First-principles data

| Crystal | Space group | System | Theory | Result | experiment |
|---|---|---|---|---|---|
| Y2ScAlN | P4/mmm | - | r2SCAN | E_form -1.08 eV/atom | - |
| ScSi₂ | Cmcm | - | r2SCAN | ρ 3.33 g/cm³; formation energy ΔEcp relative to the most competing phases 73 meV atom⁻¹; E_coh 4.96 eV/atom; density of states at the Fermi level 0.35 per eV per atom | - |
| Ge₄Te₅ | P-3m1 | - | r²SCAN+rVV10 | E_form -0.03 eV/atom | - |
| Hf₂GeSiTe₂ | Pccm | - | r2SCAN | r2SCAN electron-phonon resistivity at 300 K in the lowest-resistivity direction 11.62 uOhm cm; resistivity ratio of the least conductive to the most conductive direction at the r2SCAN level 17.26; ρph(77 K) from Ziman's formula with r2SCAN 2.20 uOhm cm; temperature coefficient of the phonon-limited resistivity at 300 K in r2SCAN 0.382 % per K; Drude mean free time of electrons at 300 K from the r2SCAN functional 21.9 fs; intraband plasma energy at the r2SCAN level 3.60 eV | - |
| CuS | R-3m | spin-orbit: if heavy | r²SCAN with the coupling to phonons | Sommerfeld coefficient γ (r2SCAN, SOC-corrected where applicable) 7.08 mJ/(mol K²) | - |
| Cs₈Cd₉Te₁₅ | Cm | - | r²SCAN+rVV10 | bulk modulus B0 18 GPa | - |
| Ba2PI | R-3m | - | r²SCAN+rVV10 | cell volume per atom 39.9 Å³ per atom | - |
| Lu₃MgAs₃Te | I-43m | - | r2SCAN | total magnetic moment per atom 0.00 μB per atom | - |
| Pb₃SbTe₂ | Immm | - | r²SCAN+rVV10 | ρ 8.36 g/cm³; formation energy ΔEcp relative to the most competing phases 68 meV atom⁻¹; E_coh 3.12 eV/atom; density of states at the Fermi level 0.52 per eV per atom | - |
| Dy₃Er₃Pb₂B₂ | Pmmm | (010) slab | r2SCAN | specific surface energy 1.14 J/m² | - |
| Li₂Ta₂OSeF₈ | P4/n | - | r²SCANh | cell volume per atom 15.8 Å³ per atom | - |
| CdGeTe₂ | P3m1 | - | r2SCAN | high-frequency dielectric constant ε∞ (r2SCAN) 14.33 | - |
| RbCu₆As₂ | I4/mmm | - | r2SCAN | ρ 6.59 g/cm³; formation energy ΔEcp relative to the most competing phases 65 meV atom⁻¹; E_coh 3.42 eV/atom; density of states at the Fermi level 0.36 per eV per atom | - |
| VTcSi | P-62m | - | r2SCAN | E_form -0.56 eV/atom | - |
| Cs₇B₁₂H₁₂ | R-3m | - | r2SCAN | E_form -0.34 eV/atom | - |
| Ba₂Nb₂O₅ | P4/mmm | - | r2SCAN | bulk modulus B0 131 GPa | - |
| AlBO₃ | P6₃22 | - | r2SCAN | shear modulus G 143 GPa; E-modulus 351 GPa | - |
| Cs₂KTlF₆ | Fm-3m | (210) slab | r²SCAN+rVV10 | specific surface energy 0.50 J/m² | - |
| Au₃Si₄P₄H | P6₃mc | - | r2SCAN | total magnetic moment per atom 0.00 μB per atom | - |
| CoZn₂Sn | P4₂/mnm | - | r²SCAN+rVV10 | cell volume per atom 16.7 Å³ per atom | - |
| Cr₃Si₄ | I4/mmm | - | r2SCAN | ρ 5.49 g/cm³; formation energy ΔEcp relative to the most competing phases 64 meV atom⁻¹; E_coh 4.35 eV/atom; density of states at the Fermi level 0.36 per eV per atom | - |
| MoO2Br2 | Cm | - | r2SCAN | total magnetic moment per atom 0.00 μB per atom | - |
| Sc₄NbN₅ | I4/m | - | r2SCAN | minimum plasma frequency over all directions 4.17 eV; maximum plasma frequency over all directions 5.79 eV; unscreened plasma frequency along a 4.17 eV; plasma frequency ωp along b 4.17 eV; c-axis plasma frequency 5.79 eV; vF (rms) 6.23 10⁵ m/s | - |
| Nb₂CN | P6₃/mmc | spin-orbit: if heavy | linear response in r²SCAN | λep 0.69 | - |
| alpha-Hg₂MoO₄ | C2/c | - | r²SCAN+rVV10 | shear modulus G 19 GPa; E-modulus 52 GPa | - |
| CuGaGeTe4 | I-4 | temperature: 600, bands: hse06, carriers: electrons, doping: 19 | AMSET without the carriers' screening of phonons (r²SCAN's bands fitted to HSE06's, with spin-orbit coupling) | electron mobility at 600 K (AMSET) 78 cm²/Vs; electron drift mobility along the second-best axis at T = 600 K from AMSET 85 cm²/Vs; ratio of POP to total scattering rate for electrons in the pristine crystal at T = 600 K 97 %; Fröhlich scattering rate for electrons in the pristine material at 600 K 37.9 per ps; AMSET carrier mobility at an n-type doping level of 10¹⁹ cm⁻³ and T = 600 K 59 cm²/Vs; electrical conductivity σ calculated with AMSET for 10¹⁹ cm⁻³ electron doping at 600 K 95 S/cm | - |
| BaGa₂SiS₆ | P1 | temperature: 300 | Boltzmann equation in the hybrid HSE06 | κl,avg (HSE06, T = 300 K) 0.83 W m-1 K-1; smallest principal value of the HSE06 BTE lattice thermal conductivity tensor at 300 K 0.76 W m-1 K-1; κL anisotropy (max/min) at 300 K from the HSE06 phonon BTE 1.16; average phonon linewidth-to-frequency ratio at 300 K from the Boltzmann transport equation with HSE06 2.83 %; relative coherence contribution to the lattice thermal conductivity at 300 K (BTE, HSE06) 14.26 % | - |
| Cs₄GeSe₄ | P-43n | - | HSE06 | theoretical band gap Eg 3.05 eV | - |
| NaGaAlSnAs3 | R3m | - | HSE06 | theoretical smallest direct gap 1.59 eV | - |
| BeIn₂Te₄ | I-4 | (101) slab | r2SCAN | specific surface energy 0.36 J/m² | - |
| Ba₅AgBi₃ | P6₃/mcm | - | r²SCAN+rVV10 | total magnetic moment per atom 0.00 μB per atom | - |
| rutile GeO₂ | - | - | B3LYP | static εr 14.0 | static permittivity = 14.5 (single crystal, in the basal plane, infrared reflectance) |